| Compound | Space group | Method | Result | experimental value |
|---|---|---|---|---|
| TiFe | R-3m | PET-OMAD-S (machine-learned potential) | volume 12 Å³/atom | TiFe (Pm-3m): volume = 13.18 Å³/atom (diffraction) |
| YNbO4 (yttrium niobate) | Cmc21 | r2SCAN meta-GGA | density 5.191 g/cm³; mean distance to the nearest neighbour 1.992 Å; lattice constant a 3.832 Å; lattice constant b 15.12 Å; lattice constant c 5.427 Å; mean distance from the Y site to its 9 nearest neighbours 2.564 Å | YNbO4 (β-fergusonite, C2/c): density = 5.57 g/cm³ (calculated from cell) |